## RhIr2Fe (I4/mmm), (100)-oriented surface, 3.8 Å film
TM results
work function: 5.1 eV

## Th3N4 (thorium(IV) nitride) (R-3m)
DSH results
calculated widest gap near the Fermi level: 2.609 eV
calculated gap between filled and empty levels: 2.609 eV
lab value: band gap = 1.7 eV

## ReCa2LiO6 (C2/m)
DFT (r2SCAN) results
lattice constant a: 9.412 Å
lattice constant b: 5.412 Å
lattice constant c: 5.461 Å

## Zn6SeTe5 (Pmm2), Al substituting for Zn (site 1 of 4), 1 in 12
hybrid DFT (HSE06) results
remark: doubtful
substitution energy: 1.5 eV

## In3PAs2 (P-3m1), (10-10) surface, 3.4 Å film
DFT (r2SCAN) results
remark: doubtful
density of states within about 0.2 eV of the Fermi level: 0.448 states/eV per atom

## In2NiPd9 (P4/mmm)
DFT (LDA) results
density of states within about 0.4 eV of the Fermi level: 1.115 states/eV per atom

## ordered Cd0.6Zn0.4S (C2), (100)-oriented surface, 8.9 Å film
HISS results
electron affinity: 4.3 eV

## MoMgN2 (P6_3/mmc), Na dopant on a Mo site, 1 in 8
r²SCAN+D3(BJ) results
substitution energy: 6.3 eV

## Cr4WHf (F-43m), Ti dopant on a Cr site, 1 in 16
HSEsol results
density of states within about 0.4 eV of the Fermi level: 0.501 states/eV per atom

## SnNbTiHf, slab model of the (110) surface, about 12 Å thick, with Pb for the outermost Sn
DFT (r2SCAN) results
work function: 4.4 eV

## K2HOBr (P2_1/m), (010)-oriented surface, 6.3 Å film
DFT-PBEsol results
surface energy: 0.3 J/m2

## Pt2PdTe6 (P-31m)
hybrid DFT (HSE06) results
calculated band gap: 0.0 eV